Task: estimate the HSE06 result for Mg2Zn2SSe3 (R3m) (on the lattice of Cd2Zn2SSe3).
Answer: computed band gap 2.5 eV

Task: estimate the HSEsol result for intermetallic NbRhAl5 (P4/mmm).
Answer: computed band gap 0.0 eV

Task: estimate the DD-RSH-CAM result for carbon dioxide (P42/mnm) (at a pressure of 3 GPa).
Answer: computed band gap 12.0 eV

Q: What does MS2 give for a sheet of CoI2 (on the lattice of CdI2)?
A: The computed band gap is 1.3 eV.

Q: What does HSE06@PBE give for orthorhombic mercury oxide (-1.5% uniaxial deformation along [100])?
A: The computed band gap is 2.3 eV.
In experiments on unstrained HgO (Pnma), the band gap is 1.9 eV (powder).

Q: What does HSE06@PBE give for Mg5SeTe4 (I-4)?
A: The computed band gap is 3.2 eV.

Task: estimate the BEEF-vdW result for intermetallic Pd3Sn (Fm-3m).
Answer: computed band gap 0.0 eV

Q: What does PBEsol give for intermetallic MgLa2Co2 (Cmmm) (-2.4% uniaxial deformation along [001])?
A: The computed band gap is 0.0 eV.